DFT results

formula, symmetry, system, measured, method, remark, V/N [Å³ per atom]
rhombohedral Cu5Mo, "R-3c, rhombohedral", -, -, r2SCAN+rVV10, -, 12.2
orthorhombic HORb, "Cmcm, orthorhombic", -, -, r2SCAN, -, 16.8
monoclinic Mn2O7Ti2, "C2/m, monoclinic", -, -, PBE+U, -, 12.9
In5P2As3, Imm2, -, -, PET-MAD-S 1.6 (machine-learned potential), -, 27.3
orthorhombic Ag3Al8Cu, "C222, orthorhombic", -, -, PET-OMAD-S (machine-learned potential), -, 16.6
HfS2, P63/mmc, -, -, PBE+D3(BJ), -, 21.5
cubic AlBiO6Pb2, "Fm-3m, cubic", -, -, r2SCAN, -, 12.8
orthorhombic AlNb, "Cmmm, orthorhombic", -, -, r2SCAN, -, 16.7
orthorhombic AuCuSn8, "C222, orthorhombic", -, -, PBEsol, -, 24.1
InGa3As2Sb2, Pm, -1% biaxial strain in the (001) plane, -, PBEsol, -, 26.6
VFe3N, Pm-3m, -, -, MACE-MPA-0 (machine-learned potential), -, 10.5
CsGeI2Br, P4/mmm, -, -, PBEsol, -, 38.0
rhombohedral AsGa2In2N3, "R3m, rhombohedral", -, -, PET-OMat-S (machine-learned potential), -, 16.6
monoclinic GeSi3Ti3Zr, "Pm, monoclinic", -, -, PET-OMAD-S (machine-learned potential), -, 15.5
L12 AuCu3, -, "biaxial ε_∥ = +0.8%, (001) plane", unstrained AuCu3 (Pm-3m): volume 13.08 Å³/atom (diffraction), PBE, -, 13.6
NiAs-type CrSb, -, -, volume 19.88 Å³/atom (diffraction), r2SCAN, -, 21.1
hexagonal AlInO3, "P63/mmc, hexagonal", -, -, SevenNet-0 (machine-learned potential), -, 11.3
monoclinic Ge3Ni3RuSi, "Pm, monoclinic", "biaxial ε_∥ = +2.4%, (001) plane", -, SevenNet-0 (machine-learned potential), doubtful: it relaxed to a cell whose proportions differ from the given one's by over 8%, 13.8
cubic Fe2GeS4, "Fd-3m, cubic", "biaxial ε_∥ = +0.8%, (001) plane", -, PBEsol, -, 16.0
monoclinic Ge2Si2Ti3Zr, "Pm, monoclinic", -, -, CHGNet 0.3.0 (machine-learned potential), -, 16.3
monoclinic CSi3, "Cm, monoclinic", -, -, PBEsol, -, 13.1
monoclinic Bi2NbO14SbY4, "C2/m, monoclinic", -, -, PBE, -, 14.1
orthorhombic NbO4Ru, "Cmmm, orthorhombic", -, -, PBE, -, 11.5
hexagonal C12HgLi, "P6/mmm, hexagonal", -, -, PBE, doubtful, 13.9
cubic O6Pb2ScTa, "Fm-3m, cubic", -, -, PBE, -, 13.8
tetragonal ordered Hf0.25Zr0.75O2, "I-42m, tetragonal", -, -, PET-MAD-S 1.6 (machine-learned potential), -, 11.3
rhombohedral CaP2Zr, "R-3m, rhombohedral", -, -, LDA, -, 19.9
monoclinic ordered WS1.5Se0.5, "Cm, monoclinic", -, -, PBE+D3(BJ), -, 18.0
trigonal AsBi2ClY2, "P3m1, trigonal", -, -, r2SCAN+D3(BJ), -, 29.8
monoclinic Hf2O9Pb3Sn, "Pm, monoclinic", -, -, PBEsol, doubtful: it relaxed to a cell whose proportions differ from the given one's by over 8%, 14.0
hexagonal CRuTi, "P-62m, hexagonal", -, -, PBE, -, 11.1
Cs2NaBiBr6, Fm-3m, -, -, r2SCAN, -, 37.6